## M-carbon (C)
HSE06@PBE results
computed bandgap energy: 4.67 eV
lab value: C (diamond, Fd-3m): band gap 5.45 eV (undoped)

## YScInN3 in Amm2
GGA-PBEsol results
computed bandgap energy: 0.98 eV

## beta-tungsten monoboride in Cmcm, (001) face, 9.3 Å thick layer
GGA-PBE results
computed bandgap energy: 0.00 eV
lab value: bulk WB (Cmcm): band gap 0 eV (a metal, no gap)

## SnGeSi14 in Amm2
r²SCAN results
computed bandgap energy: 0.62 eV

## Sc3AlGa2N6 in C2/m
GGA-PBE results
computed bandgap energy: 1.28 eV

## matlockite-type BaFCl in P4/nmm
PBE0@PBE results
computed bandgap energy: 7.65 eV

## ordered Mg<sub>0.5</sub>Cd<sub>0.5</sub>Te in I-42d
GGA-PBEsol results
computed bandgap energy: 1.50 eV

## RuCoSi<sub>4</sub> in C2/m
GGA-PBE results
computed bandgap energy: 0.00 eV

## AlBP<sub>2</sub> in P-4m2
HSE results
computed bandgap energy: 1.43 eV

## 1T-HfS2 in P-3m1, sheet, 1 layer
PBE0@PBE results
computed bandgap energy: 2.90 eV
lab value: bulk HfS2 (P-3m1): band gap 1.96 eV

## zirconia (ZrO<sub>2</sub>) in Pca2<sub>1</sub>, (100) face, 13.3 Å thick layer
HSE results
computed bandgap energy: 5.13 eV
lab value: bulk ZrO2 (phase not stated): band gap 5.8 eV (indirect)

## CrTaC<sub>2</sub> in R-3m, (10-10) face, 4.4 Å thick layer
GGA-PBEsol results
computed bandgap energy: 0.00 eV

## cesium tin(IV) iodide double perovskite, (111) face, 6.7 Å thick layer
HSE03 results
computed bandgap energy: 1.21 eV

## tetradymite (Bi2Te2S) in R-3m
DFT-LDA results
computed bandgap energy: 0.24 eV
lab value: band gap 0.22 eV (polycrystal, from the Seebeck coefficient against temperature)

## Nb4N5 in I4/m, (001) surface, 6.4 Å film
GGA-PBEsol results
computed bandgap energy: 0.00 eV

## Zn4S3Se in Cm
PBE0@PBE results
computed bandgap energy: 3.74 eV

## molybdenum diselenide (MoSe<sub>2</sub>), 2D form
GGA-PBEsol results
computed bandgap energy: 0.00 eV

## Li2NbBiO6 in R3
GW (G₀W₀@PBEsol) results
computed bandgap energy: 2.61 eV

## R-Nb2O5 in C2/m, (100) surface, 6.4 Å film
HSE06@PBE results
computed bandgap energy: 3.91 eV
lab value: Nb2O5 (phase not stated): band gap 3.4 eV (n-type)

## HfSnS<sub>4</sub> in P2/m, 2D form, 1-layer
PBE+D3(BJ) results
computed bandgap energy: 0.33 eV

## WSTe in R3m
vdW-DF results
computed bandgap energy: 0.58 eV

## α-tin monoxide
rSCAN results
computed bandgap energy: 0.26 eV
lab value: band gap 0.7 eV (indirect, approximate)

## HfSSe in P2/m
HSE06@PBE results
computed bandgap energy: 1.17 eV

## Al<sub>4</sub>GeO<sub>8</sub> in C2/m
GGA-PBEsol results
computed bandgap energy: 3.88 eV

## Ge3N4 in I-43d
optB88-vdW results
computed bandgap energy: 1.39 eV

## ordered In<sub>0.5</sub>Ga<sub>0.5</sub>AlS<sub>3</sub> in R3
GGA-PBE results
computed bandgap energy: 1.41 eV

## ordered Ga<sub>0.25</sub>Al<sub>0.75</sub>P<sub>0.75</sub>As<sub>0.25</sub> in R3m, (11-20) face, 5.8 Å thick layer
HSE results
remark: doubtful: the step to a band edge, which was taken from another method's bands, may not hold here
computed bandgap energy: 1.04 eV

## NiClI in R3m, 2D form, 1-layer
HSE results
computed bandgap energy: 2.12 eV

## IrPt in Pmmn, (010) surface, 5.8 Å film
GGA-PBEsol results
computed bandgap energy: 0.00 eV

## ordered In<sub>0.5</sub>Ga<sub>0.5</sub>AlO<sub>3</sub> in Cm
GGA-PBE results
computed bandgap energy: 2.56 eV

## Fe2PtNi3 in P4/mmm, (110) surface, 5.4 Å film
GGA-PBEsol results
computed bandgap energy: 0.00 eV

## ordered CdS<sub>0.5</sub>Se<sub>0.5</sub> in P3m1
PBE0@PBE results
computed bandgap energy: 2.36 eV